Simulation summary

At the HSE06@PBE level, a sheet of InSe in R3m (3 layers) shows an electron affinity χ of 4.44 eV. Measurements on InSe (layered, R3m) find an electron affinity of 4.45 eV (few layers).
At the PBE level, a (001) film of CaBr2 (about 11 Å thick) shows an electron affinity χ of 2.18 eV.
According to PBEsol, an Al$_{3}$Ga$_{2}$PSb$_{4}$(11$\bar{2}$0) slab in #160 (6.4 Å film) has an electron affinity χ of 4.91 eV.
At the HSE06 level, a rock salt caesium chloride(001) slab in #225 (7.1 Å film) shows an electron affinity χ of 0.99 eV.
At the PW91 level, a B1 magnesium monoxide(001) slab (10.5 Å film) shows an electron affinity χ of 1.69 eV. When MgO (Fm-3m) is measured, the electron affinity is 0.85 eV.
According to PBE+D3(BJ), a nanosheet of Sb$_{4}$Ga$_{2}$Se$_{6}$Te$_{3}$ in #8 (1 layer) (remark: doubtful) has an electron affinity χ of 4.06 eV.
According to LDA, a nanosheet of ZnCdP$_{2}$S$_{6}$ in #5 (2 layers) has an electron affinity χ of 4.38 eV.
According to WC, a BiSbSe$_{3}$(100) slab in #62 (5.8 Å film) has an electron affinity χ of 4.44 eV.
According to revPBE, the (11$\bar{2}$0) surface plane of lithium tantalum niobium oxide Li$_{2}$TaNbO$_{6}$ in #148 (7.8 Å film) has an electron affinity χ of 3.96 eV.
According to rSCAN, a nanosheet of boron nitride in #187 (4 layers) (remark: doubtful) has an electron affinity χ of 1.25 eV. As measured, BN (cubic, F-43m) has an electron affinity of -0.3 eV.
At the vdW-DF-cx level, the (100) surface of AuPS4 in I-4 (13.1 Å film) shows an electron affinity χ of 5.31 eV.
At the PBE+D3 level, the (001) surface of rutile SnO2 in P42/mnm (9.6 Å film) shows an electron affinity χ of 6.15 eV. Measurements on SnO2 (rutile, P42/mnm) find an electron affinity of 4.5 eV (approximate, from conduction band minimum versus vacuum).
At the PBEsol level, the (010) surface of MgCdZnO3 in Cm (8.3 Å film) shows an electron affinity χ of 4.35 eV.
According to LDA, the (110) surface of CuBS2 in I-42d (5.3 Å film) has an electron affinity χ of 4.56 eV.
At the PBEsol level, the (010) surface of α-V2O5 in Pmmn (17.3 Å film) shows an electron affinity χ of 5.66 eV. In experiments on V2O5 (Pmmn), the electron affinity is 6.46 eV.
At the HSE06@PBE level, a SnPbSeTe(11$\bar{2}$0) slab in #160 (4.5 Å film) shows an electron affinity χ of 3.42 eV.